First-principles data

Ba2BiNbO6 in P4/mmm; PBE; a 4.329 angstrom; lattice constant c 8.651 angstrom; density ρ 6.890 g/cm^3; ⟨d_NN⟩ 2.269 angstrom; distance from niobium to the closest atom in its first coordination shell 1.928 angstrom; longest Nb–neighbour distance in the first coordination sphere 2.164 angstrom
tetragonal Sn5MgO6 in P4mm, external pressure of 6 GPa; r²SCAN+D3(BJ); a 3.769 angstrom; lattice constant c 12.81 angstrom; density ρ 6.513 g/cm^3; ⟨d_NN⟩ 2.130 angstrom; distance from magnesium to the closest atom in its first coordination shell 1.939 angstrom; longest Mg–neighbour distance in the first coordination sphere 1.939 angstrom
V2InC in P63/mmc, +3% uniaxial strain along [1-100]; PBEsol; a 3.051 angstrom; lattice constant c 13.33 angstrom; density ρ 7.197 g/cm^3; ⟨d_NN⟩ 2.235 angstrom; distance from vanadium to the closest atom in its first coordination shell 2.019 angstrom; longest V–neighbour distance in the first coordination sphere 2.050 angstrom
rhombohedral Cr2S3 in R-3, +2.4% [0001] uniaxial strain; LDA; a 5.634 angstrom; lattice constant c 16.34 angstrom; density ρ 4.440 g/cm^3; ⟨d_NN⟩ 2.309 angstrom; distance from chromium to the closest atom in its first coordination shell 2.307 angstrom; longest Cr–neighbour distance in the first coordination sphere 2.336 angstrom [measured: unstrained Cr2S3 (R-3): a = 5.936, c = 16.669 Å (powder, X-ray diffraction); unstrained Cr2S3 (rhombohedral, R-3): density = 3.77 g/cm³]
ZnSn3O4 in P4mm, at 4.5 GPa; r²SCAN+rVV10; a 3.776 angstrom; lattice constant c 8.552 angstrom; density ρ 6.612 g/cm^3; ⟨d_NN⟩ 2.111 angstrom; distance from tin to the closest atom in its first coordination shell 2.180 angstrom; longest Sn–neighbour distance in the first coordination sphere 2.225 angstrom
Ca3Mg3N4 in P2/m; PBE; a 5.746 angstrom; b lattice parameter 3.781 angstrom; lattice constant c 7.480 angstrom; density ρ 2.560 g/cm^3; ⟨d_NN⟩ 2.141 angstrom; angle between the a and c axes of the conventional cell 96.03 degrees
Zn2In2S5, two-dimensional crystal; PBE; a 3.904 angstrom; ⟨d_NN⟩ 2.413 angstrom; separation of the outermost nuclei along the surface normal 12.72 angstrom; distance from indium to the closest atom in its first coordination shell 2.489 angstrom; longest In–neighbour distance in the first coordination sphere 2.728 angstrom
trigonal Mg3Cd2Zn3O8 in P3m1, +3% [1-100] uniaxial strain; PBE; a 3.422 angstrom; lattice constant c 21.66 angstrom; density ρ 4.798 g/cm^3; ⟨d_NN⟩ 2.016 angstrom; distance from oxygen to the closest atom in its first coordination shell 1.985 angstrom; longest O–neighbour distance in the first coordination sphere 2.242 angstrom
orthorhombic Co2C in Pnnm, biaxially strained by +1.2% in the (001) plane; PBE; a 4.411 angstrom; b lattice parameter 4.415 angstrom; lattice constant c 2.843 angstrom; density ρ 7.790 g/cm^3; ⟨d_NN⟩ 1.896 angstrom; distance from carbon to the closest atom in its first coordination shell 1.896 angstrom [measured: Co2C (Pnnm): a = 4.465 Å (powder, on the paper's own axes); unstrained Co2C (Pnnm): density = 7.76 g/cm³]
ordered BiBr1.5I1.5, two-dimensional crystal; PBE; a 7.596 angstrom; b lattice parameter 13.18 angstrom; ⟨d_NN⟩ 2.973 angstrom; separation of the outermost nuclei along the surface normal 3.772 angstrom; distance from bromine to the closest atom in its first coordination shell 2.896 angstrom; longest Br–neighbour distance in the first coordination sphere 2.944 angstrom
monoclinic Br2Cl3F3 in Cm; PBE+D3(BJ); a 8.675 angstrom; lattice constant c 6.490 angstrom; density ρ 2.878 g/cm^3; ⟨d_NN⟩ 2.087 angstrom; angle between the a and c axes of the conventional cell 92.48 degrees; distance from bromine to the closest atom in its first coordination shell 1.854 angstrom
monoclinic ordered Sb2Se1.5Te1.5 in Cm; PBE+D3(BJ); a 14.76 angstrom; b lattice parameter 4.107 angstrom; lattice constant c 9.453 angstrom; density ρ 6.440 g/cm^3; ⟨d_NN⟩ 2.782 angstrom; angle between the a and c axes of the conventional cell 95.10 degrees
cubic ordered Hf0.5Zr0.5W2 in F-43m; PBE; a 7.638 angstrom; density ρ 14.98 g/cm^3; ⟨d_NN⟩ 2.855 angstrom; distance from tungsten to the closest atom in its first coordination shell 2.700 angstrom; longest W–neighbour distance in the first coordination sphere 2.701 angstrom
monoclinic ordered Hf0.4Ti0.6N in C2/m, +0.75% [001] uniaxial strain; r2SCAN; a 10.24 angstrom; b lattice parameter 3.087 angstrom; lattice constant c 7.605 angstrom; density ρ 9.046 g/cm^3; ⟨d_NN⟩ 2.122 angstrom; distance from hafnium to the closest atom in its first coordination shell 2.142 angstrom
orthorhombic AlB5P6 in Amm2, external pressure of 3 GPa; rev-vdW-DF2; a 6.545 angstrom; b lattice parameter 3.272 angstrom; lattice constant c 17.48 angstrom; density ρ 2.368 g/cm^3; ⟨d_NN⟩ 1.879 angstrom; distance from aluminum to the closest atom in its first coordination shell 2.124 angstrom
tetragonal BaFe2P2 in I4/mmm, external pressure of 2.5 GPa; PBEsol; a 3.754 angstrom; lattice constant c 11.90 angstrom; density ρ 6.157 g/cm^3; ⟨d_NN⟩ 2.388 angstrom [measured: BaFe2P2 (I4/mmm) at ambient pressure: a = 3.84, c = 12.442 Å (diffraction)]
orthorhombic ordered Zr0.5Ti0.5H in Pmmm, +2% [010] uniaxial strain; PBEsol; a 3.020 angstrom; b lattice parameter 3.161 angstrom; lattice constant c 4.714 angstrom; density ρ 5.207 g/cm^3; ⟨d_NN⟩ 1.907 angstrom; distance from zirconium to the closest atom in its first coordination shell 2.016 angstrom
Li2HgI4 in P-42m; PBE; a 6.539 angstrom; lattice constant c 6.296 angstrom; density ρ 4.454 g/cm^3; ⟨d_NN⟩ 2.803 angstrom
hexagonal WReS4 in P-6m2; PBE+D3(BJ); a 3.153 angstrom; lattice constant c 11.98 angstrom; density ρ 8.020 g/cm^3; ⟨d_NN⟩ 2.402 angstrom
Pb2MoO5 in C2/m, +2% uniaxial strain along [010]; r2SCAN; a 14.13 angstrom; b lattice parameter 5.937 angstrom; lattice constant c 7.342 angstrom; density ρ 6.949 g/cm^3; ⟨d_NN⟩ 1.979 angstrom; distance from oxygen to the closest atom in its first coordination shell 1.768 angstrom [measured: Pb2MoO5 (C2/m): a = 14.222, b = 5.785, c = 7.326 Å (single crystal, single-crystal X-ray diffraction, on the paper's own axes); unstrained Pb2MoO5 (C2/m): density = 7.1 g/cm³ (single crystal)]
rhombohedral ordered Ge0.2Si0.8 in R-3m; PBE; a 3.903 angstrom; lattice constant c 47.76 angstrom; density ρ 2.925 g/cm^3; ⟨d_NN⟩ 2.375 angstrom; distance from germanium to the closest atom in its first coordination shell 2.401 angstrom; longest Ge–neighbour distance in the first coordination sphere 2.426 angstrom
tetragonal La2RuVO6 in P4/mmm, external pressure of 5 GPa; PBE; a 3.958 angstrom; lattice constant c 7.642 angstrom; density ρ 7.294 g/cm^3; ⟨d_NN⟩ 2.090 angstrom; distance from lanthanum to the closest atom in its first coordination shell 2.724 angstrom; longest La–neighbour distance in the first coordination sphere 2.800 angstrom
trigonal ordered Mg0.375Zn0.625O in P3m1, biaxially strained by +1% in the (11-20) plane; PBEsol; a 3.272 angstrom; lattice constant c 20.88 angstrom; density ρ 4.574 g/cm^3; ⟨d_NN⟩ 1.978 angstrom; distance from zinc to the closest atom in its first coordination shell 1.980 angstrom; longest Zn–neighbour distance in the first coordination sphere 1.995 angstrom
tetragonal CoNi2Si6 in I4/mmm, external pressure of 4.5 GPa; PBEsol; a 3.754 angstrom; lattice constant c 15.87 angstrom; density ρ 5.122 g/cm^3; ⟨d_NN⟩ 2.284 angstrom